DFT results

| Crystal | Space group | System | Theory | Remark | K_0 [GPa] | experiment |
|---|---|---|---|---|---|---|
| Ta₂IrCu | I4/mmm, #139 | - | DFT (PBEsol) | - | 245 | - |
| Nb₄FeRu₃Sb₄ | P4̄3m, #215 | - | DFT (PBEsol) | - | 185 | - |
| In₂NP | P4̄m2, #115 | - | DFT (PBEsol) | - | 91 | - |
| TiVC₂ | P4/mmm, #123 | - | PET-OMat-S (machine-learned potential) | - | 280 | - |
| TiHfCN | P4/mmm, #123 | - | SevenNet-0 (machine-learned potential) | - | 271 | - |
| TiNb₂Ru₃ | P4/mmm, #123 | - | DFT (PBEsol) | - | 248 | - |
| Pb2MoWO8 | I-4 | - | DFT-LDA | - | 85 | - |
| KLi₃I₄ | Pm3̄m, #221 | - | PBE+D3(BJ) | - | 19 | - |
| HfZr₂C₂N | P3m1, #156 | - | PET-OMAD-S (machine-learned potential) | - | 230 | - |
| AlB2-type TaB2 | P6/mmm | - | PET-OMAD-S (machine-learned potential) | - | 268 | bulk modulus = 336.3 GPa (AlB2-type hexagonal, powder, equation of state from high-pressure X-ray diffraction) |
| AlN | - | +1.5% uniaxial strain along [11-20] | DFT (PBEsol) | - | 196 | unstrained AlN (wurtzite, P63mc): bulk modulus = 208 GPa |
| rhombohedral Al₄C₃ | - | +1% biaxial strain in the (0001) plane | DFT (PBEsol) | - | 155 | unstrained Al4C3 (R-3m): bulk modulus = 233 GPa |
| TaHf₂C₃ | P3̄m1, #164 | - | DFT (PBEsol) | - | 281 | - |
| AuCu₂ | Fd3̄m, #227 | - | DFT (PBEsol) | - | 165 | - |
| A-type La₂O₃ | - | at 6 GPa | PET-OMAD-S (machine-learned potential) | doubtful: it relaxed to a cell whose proportions differ from the given one's by over 8% | 202 | La2O3 (P-3m1): bulk modulus = 113 GPa (powder, high-pressure equation of state) |
| cubic CdSe | F4̄3m, #216 | - | DFT (PBEsol) | - | 52 | CdSe (P63mc): bulk modulus = 55 GPa |